vdW-DF-cx predicts that a sheet of Si2AsP (Cm) (2 layers) has a calculated band gap of 1.10 eV. PBE+D4 predicts that FeB-type LaSi(010) surface (4.0 Å film) has a calculated band gap of 0.17 eV. In experiments on bulk LaSi (Pnma), the band gap is 0 eV (metallic, no gap). PW91 predicts that CdZnSSe (R3m) has a calculated band gap of 1.20 eV. When Cd0.5Zn0.5S0.5Se0.5 (wurtzite, P63mc) is measured, the band gap is 2.43 eV (film, 300 K, optical transmission). PBEsol predicts that a 2D sheet of W4TeS7 (remark: doubtful: the gap is so narrow that the bands may be crossed or inverted) has a calculated band gap of 0.10 eV. HSE03 predicts that HgZnSeTe (P3m1) has a calculated band gap of 0.43 eV. PBEsol gives Y2TaNbO8 (P1) a calculated band gap of 2.71 eV. r2SCAN gives Si3C2Ge (I-4m2) a calculated band gap of 0.00 eV. HSE06@PBE gives a 2D sheet of ZrMo2O8 (P-3m1) (2 layers) a calculated band gap of 5.03 eV. RPBE predicts that SrCdSbF(100) surface (P4/nmm) (8.9 Å film) has a calculated band gap of 0.75 eV. LDA+U gives Na2LiCo3O6(100) surface (C2/m) (18.9 Å film) a calculated band gap of 1.55 eV. PBEsol predicts that a (0001) thin film of Bi (about 8 Å thick) has a calculated band gap of 0.00 eV. PBEsol gives rock-salt GeC(001) surface (Fm-3m) (19.5 Å film) a calculated band gap of 0.00 eV. PBE predicts that rock-salt YN (Fm-3m) has a calculated band gap of 0.21 eV. When it is measured, the band gap is 1.5 eV. r2SCAN gives TiNbO4(100) surface (P-421m) (7.2 Å film) a calculated band gap of 0.00 eV. HSE06 gives Sc2O3(100) surface (C2/m) (5.6 Å film) a calculated band gap of 5.53 eV. Measurements on bulk Sc2O3 (Ia-3) find a band gap of 6.0 eV (approximate). revPBE predicts that ZrTiCoSi2 (I-4m2) has a calculated band gap of 0.00 eV.